DFT results

OZr<sub>16</sub> (space group P-3m1), spin-unpolarized by DFT (r2SCAN) => calculated band gap 0.00 eV
CuHg<sub>8</sub>O<sub>16</sub>Zn<sub>7</sub> (space group C2/m) by r2SCANh => calculated band gap 1.69 eV
marcasite FeTe2 (space group Pnnm) by r2SCAN+rVV10 => calculated band gap 0.41 eV; vs experiment: band gap = 0.92 eV (marcasite, polycrystal, thermal gap, from data above 600 K)
OS<sub>3</sub>Zn<sub>4</sub> (space group P-43m) by r2SCAN+rVV10 => calculated band gap 1.50 eV
zinc-blende GaSb by hybrid DFT (HSE06) => calculated band gap 0.77 eV; vs experiment: band gap = 0.67 eV
Ag<sub>2</sub>BInSe<sub>4</sub> (space group I-4) by hybrid DFT (HSE06) => calculated band gap 1.52 eV
double perovskite Ba2MgWO6 (space group Fm-3m) by an optimally tuned hybrid with spin-orbit coupling => calculated band gap 4.91 eV
BiGe<sub>3</sub>Te<sub>6</sub> (space group P2<sub>1</sub>/m) by r2SCAN+rVV10 => calculated band gap 0.00 eV